Calculated properties

formula  space group  case  method  remark  ionization potential [eV]  expt.
GeSb2Se4  -  neutral Se vacancy (V_Se) (site 2 of 4) in a sheet, calculated in a cell of 28 atoms  rev-vdW-DF2  doubtful  4.99  -
(010)-oriented Al2GeSiO7 surface  Cm  7.9 Å slab  DFT-PBEsol  -  7.41  -
orthorhombic GeS  Pnma  sheet, 2 layers  rev-vdW-DF2  -  5.12  GeS (orthorhombic (GeS-type, Pnma)): ionisation energy 5.7 eV (photoemission)
C (carbon)  R-3  (10-11) face, 13.4 Å film with H-terminated surfaces  DFT-PBE  -  3.91  -
BiSbSe2Te  R3m  2D sheet, 1L  HSE06@PBE  -  5.83  -
ordered W0.5Mo0.5S2  C2/m  2D sheet, 2 layers thick  HSE06@PBE  -  5.56  -
ZrSe3 (zirconium triselenide)  P21/m  2D sheet, 1L  PBE+D3(BJ)  -  5.19  -
HSnPO3  Cc  2D sheet, 1L  HSE06@PBE  -  6.84  -
(110)-oriented chalcopyrite zinc tin phosphide surface  -  7.9 Å slab  DFT-PBE  -  5.13  ZnSnP2 (I-42d): ionisation energy 5.2 eV
SnO2 (tin dioxide)  P3221  (0001) face, 8.5 Å slab  PBE+D3  -  7.41  SnO2 (P42/mnm): ionisation energy 7.9 eV
YF3 (yttrium fluoride)  P-3m1  (10-10) face, 13.6 Å slab  DFT-PBE  -  8.72  -
MgSiN2 (magnesium silicon nitride)  P3m1  (11-20) face, 10.8 Å slab  DFT-PBEsol  -  4.60  -